Computed values

compound & space group & case & functional & remark & result & observed \\
\hline
rutile-type palladium(II) fluoride & #136 & - & BLYP & - & density of states N(E) averaged over approximately E_F ± 0.2 eV 0.810 states/eV per atom & - \\
Ir4Cd3Si & I4/mmm & - & PET-MAD-S 1.6 (machine-learned potential) & - & C44 32.94 GPa; Poisson's ratio (Hill) 0.379; polycrystalline longitudinal sound velocity 4.024 km/s; polycrystalline transverse sound velocity 1.776 km/s; Θ_D (elastic) 238.8 K & - \\
ordered Sn₀.₇₅Si₀.₂₅ & #44 & 1.5 GPa & SOGGA & - & average volume per atom 29.4 A^3/atom & - \\
Zr2S3Se & Fmm2 & at 16 GPa & r2SCAN+D3(BJ) & - & density of states N(E) averaged over approximately E_F ± 0.2 eV 0.371 states/eV per atom & - \\
TaNi₇ & #12 & - & PBEsol+SOC & - & density of states N(E) averaged over approximately E_F ± 0.2 eV 1.312 states/eV per atom; largest on-site spin moment 0.189 μ_B; highest atom-resolved orbital moment m_L in absolute value 0.018 μ_B & - \\
VMo₄S₄Se₆ & #156 & - & r2SCAN+rVV10 & doubtful & average volume per atom 19.5 A^3/atom & - \\
Cr2Ti3Hf2N7 & R3m & - & r2SCAN & - & density of states N(E) averaged over approximately E_F ± 0.4 eV 0.303 states/eV per atom; spin polarisation in the vicinity of the Fermi level -20.83 %; largest on-site spin moment 2.407 μ_B & - \\
PtTe₅ & #65 & - & AM05 & doubtful: it includes the strain energy of another functional's geometry & ΔE_f -0.15 eV/atom & - \\
alpha-NiMoO4 & C2/m & +1.6% biaxial strain in the (100) plane & HSE06 & - & lattice parameter a 9.501 Å; unit cell dimension b 8.925 Å; c-axis lattice parameter 7.752 Å; crystallographic density D_x 4.868 g/cc; mean distance to the closest neighbouring atom 1.825 Å; minimum first-shell coordination distance d_min of Ni 2.010 Å & NiMoO4 (C2/m): a = 9.566, b = 8.734, c = 7.649 Å (single crystal, 298 K, X-ray diffraction, on the paper's own axes) \\
CdLa₂MnO₆ & #148 & - & DD-RSH-CAM & - & calculated band gap E_g 3.89 eV & - \\
NbFe2 & Fd-3m & - & PBEsol & - & ΔE_f -0.19 eV/atom & NbFe2 (C14 Laves (MgZn2 type), P63/mmc): formation enthalpy -40.8 kJ/mol (drop solution calorimetry) \\
Sr₈SnPbO₁₂ & #148 & uniaxially strained by -2% along [112̄0] & PET-MAD-S 1.6+D3(BJ) (machine-learned potential) & - & average volume per atom 15.4 A^3/atom & - \\
alpha-silver aluminate & - & uniaxial [112̄0] strain of +1.5%, laterally clamped & r2SCAN & doubtful & m_h* (harmonic average over directions) 1.189 m_0 & - \\
PdTa2O6 & P-421m & - & PBEsol & - & R(589 nm) 25.55 %; real refractive index (589 nm) 2.804; extinction coefficient k at 589 nm 0.772; real refractive index (193 nm) 1.652; extinction coefficient k at 193 nm 1.285 & - \\
Ti₄Ru₅Al & #123 & - & vdW-DF-cx & - & calculated band gap E_g 0.00 eV & - \\
Pb₃Sn₂SSe₄ & #160 & - & GAM & - & ΔE_f -0.40 eV/atom & - \\
zinc germanate & #122 & - & MACE-MPA-0 (machine-learned potential) & - & B_0 114 GPa & Zn2GeO4 (R-3): bulk modulus 117.8 GPa (powder, 295 K, synchrotron X-ray diffraction in a diamond anvil cell) \\
TeAsBr & #12 & - & rev-vdW-DF2 & - & B_0 25 GPa & - \\
uranium trisilicide & #221 & - & HSE06 & - & density of states N(E) averaged over approximately E_F ± 0.2 eV 0.535 states/eV per atom; mean Fermi velocity ⟨v_F⟩ 5.098 10⁵ m/s; G_VRH 64.44 GPa; modulus of elasticity (Hill average) 168.4 GPa; C11 206.2 GPa; C12 114.3 GPa & - \\
carbon diselenide & #64 & 4.5 GPa & r2SCAN+rVV10 & - & lattice parameter a 5.805 Å; unit cell dimension b 5.301 Å; c-axis lattice parameter 8.528 Å; crystallographic density D_x 4.302 g/cc; mean distance to the closest neighbouring atom 1.691 Å; minimum first-shell coordination distance d_min of C 1.691 Å & - \\
C₂₀H₁₇ClN₂O₄ & #1 & 4 GPa & HSE06+D3 & - & longest center-to-vertex distance in the H coordination polyhedron 1.088 Å; ΔV/V -15.66 % & - \\
Ta₂Ir & #139 & - & PBEsol & - & density of states N(E) averaged over approximately E_F ± 0.2 eV 0.931 states/eV per atom; mean Fermi velocity ⟨v_F⟩ 3.819 10⁵ m/s & - \\
In₂BiSe & #227 & - & HSE06 & - & calculated band gap E_g 0.00 eV & - \\
H₅AsCl₂ & #44 & - & SevenNet-l3i5+D3(BJ) (machine-learned potential) & without LO-TO splitting & ω_max(Γ) 2162 cm^-1 & - \\